Calculated properties

## tetradymite-type Bi2Te2Se [R-3m], Ir substituting for Bi, 1 in 14
r2SCAN+rVV10 results
calculated largest eigenvalue gap in the neighborhood of the Fermi level: 0.464 eV
calculated HOMO-LUMO gap: 0.464 eV
experiment: Bi2Te2Se (R-3m): band gap 0.3 eV (n-type)

## AgNiPtO₄ [Imma], neutral missing Ag atom (VAg), 28-atom cell, from the pure elements
r2SCAN results
formation energy E_f: 1.15 eV

## monoclinic CsSnCl₃
PBEsol results
lattice parameter a: 5.642 Å
unit-cell parameter b: 7.759 Å
unit-cell parameter c: 16.02 Å
theoretical density: 3.546 g/cm³
average nearest-neighbor distance: 2.725 Å
angle between the a and c axes of the conventional cell: 107.1 °
experiment: a = 5.729, c = 16.918 Å (monoclinic, 300 K, powder XRD, on the paper's own axes), density 3.45 g/cm³ (monoclinic, single crystal, directly measured density)

## YGe [Pnma], (100)-oriented surface, 7.9 Å film
HSE06 results
calculated energy gap: 0.00 eV
experiment: bulk YGe (Cmcm): band gap 0 eV (metallic, no gap)

## wurtzite LiBr [P63mc]
PBEsol results
volume: 24.5 Å³ per atom
experiment: LiBr (Fm-3m): volume 20.81 Å³/atom (diffraction)

## Zr₃Nb₄N₇ [Cm], neutral missing Zr atom (VZr) (site 3 of 3), 42-atom cell, from the pure elements
MS-PBEl results
remark: doubtful: it includes the strain energy of another functional's geometry
formation energy E_f: 1.79 eV

## LaLuSc₂Se₆ [P3m1], neutral La-on-Sc antisite (LaSc) (site 2 of 2), 30-atom cell
PBEsol results
average outward relaxation of the first-neighbor shell around the defect: 0.156 Å
maximum host-atom displacement: 0.218 Å

## Fe₄Pd₄Ni₅, thin (100)-oriented layer, about 9 Å thick (on the ordered crystal's own axes), with Co for the outermost Fe
HSE06 results
remark: doubtful: the cells may be in different spin or electronic states, so their differences needn't come from the stated change
vacuum work function: 4.24 eV